First-principles data

TiVCu3In3 (P4mm), neutral vanadium vacancy, 32-atom cell
functional: DFT-PBEsol
mean radial shift ⟨Δr⟩ of the defect's first neighbours (negative if inward): -0.110 Å
displacement d_max of the most displaced host atom: 0.361 Å

ordered AlP0.5As0.5 (P3m1), (11-20) surface plane, 7.9 Å film
functional: DFT-PBEsol
E_vac − E_VBM: 5.70 eV

o-HfO2 (Pca21), (100) surface plane, 7.8 Å film
functional: DFT-PBE
electron affinity χ: 3.07 eV
experiment: HfO2 (phase not stated): electron affinity = 2.7 eV

LaAlGe (I41md)
functional: DFT (LDA)
heat of formation: -0.75 eV atom⁻¹

BaSe3 (P-421m), neutral Se vacancy (6-fold site), 32-atom cell, Se-rich
functional: DFT-r2SCAN
E_f: 0.89 eV

CaPbF4 (P21/m), (010) surface plane, 5.6 Å film
functional: PBEsol+D3
remark: doubtful: it includes the strain energy of another functional's geometry
surface energy per unit area: 0.75 J/m2

CdTe, (110) surface plane, 11.5 Å film
functional: revPBE+D3
E_vac − E_VBM: 5.13 eV
experiment: ionisation energy = 5.8 eV ((110) face)

LiAgF2 (P63/mmc), (11-20) surface plane, 4.4 Å film
functional: DFT-PBEsol
E_vac − E_VBM: 6.12 eV

TiMoSe2Te2 (P3m1), neutral Te vacancy (next to 3 Ti), 24-atom cell, from the pure elements
functional: DFT (LDA)
remark: doubtful: it includes the strain energy of another functional's geometry
E_f: 0.77 eV

Sn2Cd2SSe3 (Pm)
functional: DFT (LDA)
DOS near EF (about ±0.4 eV): 0.147 states/eV per atom

ordered Sc0.75Al0.25N (R-3m), (11-20) surface plane, 4.7 Å film
functional: DFT-PBE
electron affinity χ: 3.35 eV

ScTiN2 (R-3m), neutral Sc vacancy, 28-atom cell, from the pure elements
functional: DFT-PBEsol
E_f: 4.73 eV

rock-salt TiC (Fm-3m), neutral C vacancy, 32-atom cell, Ti-rich
functional: DFT-PBEsol
E_f: -0.99 eV

ordered Ta0.25Nb0.75O2 (Cmmm), substitutional Cl impurity at the O site (site 2 of 3), 1 in 16
functional: DFT-PBEsol
DOS near EF (about ±0.4 eV): 0.359 states/eV per atom

Mg2ZnS3 (I-4m2)
functional: DFT-PBEsol
mean clamped-ion dielectric constant: 4.696
directionally averaged long-wavelength refractive index: 2.167
double refraction (ne − no): -0.034

GeBiSbTeSe3, sheet
functional: DFT-PBEsol
remark: doubtful
electron affinity χ: 4.81 eV

Hf2Zr2S5Se3 (Cm), sheet, 2 layers
functional: DFT-r2SCAN
E_vac − E_VBM: 6.16 eV

Na2Au2PbGe (Cm), (010) surface plane, 9.3 Å film
functional: DFT-PBE
DOS near EF (about ±0.2 eV): 0.350 states/eV per atom

Ba2TiZrO6 (Fm-3m), substitutional Sb impurity at the Zr site, 1 in 4
functional: PW91
remark: doubtful
computed width of the largest electronic gap close to EF: 1.725 eV
experiment: undoped Ba2TiZrO6 (alloy, Pm-3m): band gap = 3.3 eV (diffuse reflectance)

dhcp Al (P63/mmc)
functional: DFT-PBEsol
DOS near EF (about ±0.2 eV): 0.408 states/eV per atom
⟨vF⟩: 12.68 10⁵ m/s

MnNi3F8 (P2/m), neutral Ni vacancy (site 1 of 2), 24-atom cell
functional: DFT-PBEsol
remark: doubtful: the moment doesn't fit the electron count, so bands are partly filled on this k-mesh
net spin magnetic moment per cell: 6.654 μ_B
maximum spin magnetic moment on a single atom: 3.868 μ_B

Y2TaNbO8 (P2)
functional: DFT-PBEsol
compression modulus: 160 GPa

TiNiSi2 (Pmn21), (100) surface plane, 7.6 Å film
functional: DFT-PBEsol
avg. NN distance rNN: 2.379 Å
vertical distance between the film's topmost and bottommost nuclei: 5.944 Å
minimum interatomic distance: 2.291 Å

In2GaP3 (P3m1)
functional: DFT-PBEsol
unit-cell parameter a: 4.053 Å
length of lattice vector c: 9.962 Å
ρ: 4.598 g/cm3
avg. NN distance rNN: 2.447 Å
minimum interatomic distance: 2.352 Å

PdAu (R-3m), substitutional Pt impurity at the Pd site, under +0.8% of biaxial strain in the (0001) plane ({111} on the underlying cubic axes), 1 in 16
functional: DFT-PBEsol
DOS near EF (about ±0.4 eV): 0.664 states/eV per atom

anti-CdCl2-type Cs2O (R-3m), (11-20) surface plane, 8.3 Å film
functional: DFT-PBE
remark: doubtful: it includes the strain energy of another functional's geometry
surface energy per unit area: 0.14 J/m2

α-cristobalite SiO2, (001) surface plane, 7.0 Å film
functional: HSE06@PBE
E_vac − E_VBM: 9.46 eV
experiment: SiO2 (amorphous): ionisation energy = 9.4 eV

ZrTi5N6 (P-3m1), neutral N vacancy (site 2 of 3), 48-atom cell, from the pure elements
functional: PET-OMAD-S (machine-learned potential)
E_f: 2.77 eV

ThGa (Pnma), neutral Th vacancy (site 2 of 2), 32-atom cell
functional: r²SCAN+rVV10
DOS near EF (about ±0.4 eV): 0.823 states/eV per atom

Zr3CN (R3c), neutral C vacancy, 30-atom cell
functional: SCAN
DOS near EF (about ±0.4 eV): 0.619 states/eV per atom

L21-TiNi2Al, neutral Al on the Ni site, 32-atom cell
functional: DFT-PBE
DOS near EF (about ±0.4 eV): 0.740 states/eV per atom

FeMnSSe (R3m), (11-20) surface plane, 5.2 Å film
functional: WC
computed band-gap energy: 0.00 eV